Simulation summary

Within DFT-r2SCAN, Cu$_{12}$OsO$_{4}$(PO$_{4}$)$_{3}$ (space group No. 1) is found to have an average volume per atom of 11 Å3/atom.
Within HSE06+D3, PbPd$_{8}$Se$_{15}$O$_{40}$ (space group No. 1) (no spin) is found to have an average volume per atom of 14 Å3/atom.
Within DFT-HSE06, chalcopyrite AgInS2 (space group I-42d) is found to have an average volume per atom of 25 Å3/atom. Experimentally, it has a volume of 24.16 Å³/atom (diffraction).
Within DFT-r2SCAN, Pr$_{2}$CuS (space group No. 63) is found to have an average volume per atom of 25 Å3/atom.